Compound & Symmetry & Case & experiment & Functional & Remark & Cell volume per atom [A^3/atom] \\
\hline
Au3Ag & Pmm2 & under an applied pressure of 1.5 GPa & - & r2SCAN-L & - & 18 \\
half-Heusler MgPtSb & - & - & - & r2SCAN-L & - & 21 \\
Ca2NF & R-3m & - & - & PET-OMAD-S (machine-learned potential) & - & 15 \\
InGa2AlSb4 & Amm2 & - & - & r2SCAN-L & - & 31 \\
SrCd2GeSi & Fmm2 & - & - & GGA-PBEsol & - & 23 \\
L21 NbRu2Al & - & ε_[111] = +1.5%, uniaxial & unstrained NbRu2Al (Fm-3m): volume 14.43 Å³/atom (diffraction) & AM05 & - & 14 \\
TaTi3CN & Imm2 & - & - & PET-OMAD-S (machine-learned potential) & - & 13 \\
hcp Al & P63/mmc & - & Al (Fm-3m): volume 16.60 Å³/atom (diffraction) & HSE & - & 16 \\
LaYCoNiSe6 & R3 & - & - & AM05 & - & 20 \\
Cr2Ge2STe3 & R3m & - & - & r²SCAN & - & 23 \\
MgZnIn2F6 & Fm-3m & - & - & r²SCAN & - & 14 \\
GaAl2Sb3 & P3m1 & under an applied pressure of 8 GPa & - & r²SCAN & - & 26 \\
MnRhF6 & R-3 & - & - & PET-OMat-S (machine-learned potential) & not the ground state & 14 \\
SrAl2 & P4/nmm & - & - & DFT-LDA & - & 25 \\
K2NaAuO & P4/mmm & - & - & vdW-DF3-opt2 & - & 25 \\
MoRu3Al2 & P4/mmm & - & - & GGA-PBEsol & - & 14 \\
CaAs3 & C2/m & - & CaAs3 (P-1): volume 22.86 Å³/atom (diffraction) & r²SCAN & - & 23 \\
Ga2AlP2As & Imm2 & +1% biaxial strain in the (010) plane & - & r²SCAN & - & 21 \\
FePtNi2 & P4/mmm & - & - & HSE & - & 13 \\
Fe3RuAl8 & Immm & - & - & GGA-PBEsol & doubtful: it relaxed to a cell whose proportions differ from the given one's by over 8% & 13 \\
Zn3CdSSeTe2 & Cm & - & - & vdW-DF2 & - & 29 \\
Zr4SnC2Se & P-6m2 & - & - & optB86b-vdW & - & 17 \\
GaAl2As3 & P63mc & - & - & PET-OMat-S (machine-learned potential) & - & 24 \\
ScMoN3 & Pmc21 & - & - & r2SCAN-L & - & 12 \\